DFT results

Sc2Hf2CoIrCu2 [P-4m2], +1.5% (100) biaxial strain
functional: r2SCAN
mean atomic volume: 16.7 Å3/atom

1T-tantalum disulfide [P-3m1], -2.25% axial strain in the [11-20] direction
functional: LDA+SOC
average DOS within approximately ±0.2 eV of the Fermi level: 0.506 states/eV per atom
average Fermi velocity: 5.224 10⁵ m/s

Y2NbVO8 [I-4m2]
functional: HSE06
computed energy gap: 5.03 eV

Sr4Ga6O12S [I-43m]
functional: r2SCAN
mean atomic volume: 18.7 Å3/atom

TiRuSi [Pnma], +1% axial strain in the [010] direction
functional: HSE12s
mean atomic volume: 14.2 Å3/atom
lab value: unstrained TiRuSi (Ima2): volume 14.16 Å³/atom (diffraction)

SnGe3C6 [Imm2]
functional: MS0
remark: doubtful: it includes the strain energy of another functional's geometry
E_f: 0.80 eV atom⁻¹

In3AlP3As [Cm], -1.2% (010) biaxial strain
functional: HSE06@PBE
computed energy gap: 1.65 eV

CaZnOTe [P63mc]
functional: MACE-MPA-0 (machine-learned potential)
C44: 17.39 GPa
νH: 0.301
longitudinal acoustic velocity (polycrystalline average): 4.069 km/s
polycrystalline shear wave velocity: 2.172 km/s
ΘD (elastic): 258.3 K

HfV2Se6 [C2/m]
functional: LDA
average DOS within approximately ±0.2 eV of the Fermi level: 0.511 states/eV per atom
spin polarisation near the Fermi level: 55.48 %
maximum local spin moment: 1.056 Bohr magnetons

InAl2 [P-3m1], -2% (0001) biaxial strain
functional: r2SCAN
mean atomic volume: 19.0 Å3/atom

CuCd2InS4 [Cm]
functional: MACE-MPA-0 (machine-learned potential)
shear modulus (VRH average): 18.04 GPa
VRH-averaged elastic modulus E: 48.52 GPa
νH: 0.345
longitudinal acoustic velocity (polycrystalline average): 4.077 km/s
polycrystalline shear wave velocity: 1.983 km/s
ΘD (elastic): 229.8 K

La2YScO6 [P-6m2], -1% axial strain in the [0001] direction
functional: PBEsol
mean atomic volume: 19.2 Å3/atom

Cr7Se8 [C2/m]
functional: MACE-MPA-0 (machine-learned potential)
E_f: -0.40 eV atom⁻¹

TiSe2 (titanium diselenide) [Pa-3]
functional: r2SCAN+D3(BJ)
bulk modulus B0: 96 GPa

AgNaIn2S4 [I-42m]
functional: SCAN
CBM effective mass: 0.20 mₑ

GeAs2Te4 [R-3m], -2% axial strain in the [11-20] direction
functional: LDA
remark: doubtful: the gap is so narrow that the bands may be crossed or inverted
computed energy gap: 0.04 eV